Sb₃Te₂ in R3̄m, rhombohedral; r²SCAN+rVV10; bulk modulus: 44 GPa
TbMn₆Ge₆ in P6/mmm, hexagonal; r²SCAN; bulk modulus: 133 GPa
lanthanum bismuthide (LaBi) in Fm3̄m, cubic; r²SCAN; bulk modulus: 51 GPa [expt.: bulk modulus = 52 GPa (rock salt (B1), powder, high-pressure synchrotron XRD)]
LiIn₃Sb₂Te₂ in P4̄m2, tetragonal; r²SCAN+rVV10; bulk modulus: 35 GPa
Pb₆S₅ in C2/m, monoclinic; r²SCAN+rVV10; bulk modulus: 48 GPa
FeNiAl₅ in Amm2, orthorhombic; r²SCAN; bulk modulus: 131 GPa
D8₈ Mn₅Si₃; r²SCAN; bulk modulus: 147 GPa
MgAlON in Pca2₁, orthorhombic; r²SCAN; bulk modulus: 161 GPa
Y5Al2Te2 in Cmce; r²SCAN; bulk modulus: 63 GPa
stannite copper cadmium tin selenide in I4̄2m, tetragonal; r²SCAN; bulk modulus: 60 GPa
stannite-type Cu₂CdGeTe₄; r²SCAN+rVV10; bulk modulus: 54 GPa
Mg₂GaSbN₄ in Pc, monoclinic; r²SCAN+rVV10; bulk modulus: 145 GPa
Ho2Ga3Si in Pmm2; r²SCAN; bulk modulus: 92 GPa
Ca₃InO in Pm3̄m, cubic; r²SCAN; bulk modulus: 54 GPa
wurtzite indium phosphide; r²SCAN; bulk modulus: 68 GPa [expt.: InP (F-43m): bulk modulus = 72.5 GPa]
MgAl₂Te₂S₂ in R3̄m, rhombohedral; r²SCAN+rVV10; bulk modulus: 32 GPa